DFT results

GePdSe (Pca2_1) was studied in HSE06 hybrid DFT, where its theoretical E_gap equals 0.08 eV.
Within PBE0, AlC3NSi3 (P3m1) is found to have a theoretical E_gap of 4.30 eV.
Within HSE06 hybrid DFT, Cu2GeMgTe4 (I-42m) is found to have a theoretical E_gap of 0.88 eV.
chalcopyrite CuGaTe2 (I-42d) was studied in HSE06+D3, where its theoretical E_gap equals 1.58 eV. In the lab, it shows a band gap of 1.24 eV (300 K, p-type).
Within HSE06 hybrid DFT, Be5PoTe4 (I-4m2) is found to have a theoretical E_gap of 2.47 eV.
Ba3O4Pd (Pmmm) was studied in HSE06 hybrid DFT, where its theoretical E_gap equals 1.70 eV.
S5Sb2 (P2_12_12) was studied in DD-RSH-CAM with spin-orbit coupling, where its theoretical E_gap equals 2.67 eV.
hexagonal GaInO3 was studied in HSE06 hybrid DFT, where its theoretical E_gap equals 3.28 eV. Experiment gives GaInO3 (β-Ga2O3 type, C2/m) a band gap of 3.3 eV (approximate).
ZrAs (Fm-3m) was studied in r2SCAN+rVV10, where its theoretical E_gap equals 0.00 eV. Experimentally, ZrAs (P63/mmc) has a band gap of 0 eV (metallic, no gap).
Sr2TiTa2MoO12 (P3) was studied in HSE06 hybrid DFT, where its theoretical E_gap equals 4.65 eV.
Within GW (G0W0 from r2SCAN), KBC5 (Pmm2) is found to have a theoretical E_gap of 0.25 eV.
Within HSE06 hybrid DFT, Be3SeS2 (Cc) is found to have a theoretical E_gap of 3.75 eV.
O5Si2Tl2 (Fm-3) was studied in r2SCAN meta-GGA, where its theoretical E_gap equals 3.36 eV.
Within HSE06 hybrid DFT, Ag2LiO4P (Pmn2_1) is found to have a theoretical E_gap of 2.74 eV.
Within HSE06 hybrid DFT, Al2Be2CS2Se (P-4m2) is found to have a theoretical E_gap of 2.14 eV.
Within HSE06 hybrid DFT, FeGeSi30 (P1) is found to have a theoretical E_gap of 1.22 eV.